First-principles data

cadmium hydroxide chloride (P6<sub>3</sub>mc, no. 186) by r2SCAN meta-GGA => clamped-ion dielectric permittivity ε(∞) 3.38
indium(II) selenide (R3m, no. 160) by HSE06+D3 => clamped-ion dielectric permittivity ε(∞) 7.32, frequency of the lowest Γ-point optical mode 42 1/cm, highest phonon frequency at Γ with the non-analytical term correction 237 1/cm; vs expt.: electronic permittivity = 7 (layered, along c, reflectivity)
Cu2CdSiSe3S (Cm) by r2SCAN meta-GGA => clamped-ion dielectric permittivity ε(∞) 7.99, frequency of the lowest Γ-point optical mode 50 1/cm, highest phonon frequency at Γ with the non-analytical term correction 482 1/cm, Pekar factor 1/ε<sub>∞</sub> − 1/ε_0 0.0321
PbTaF7 (P21/m) by r2SCAN0 => clamped-ion dielectric permittivity ε(∞) 2.65, frequency of the lowest Γ-point optical mode 30 1/cm, highest phonon frequency at Γ with the non-analytical term correction 681 1/cm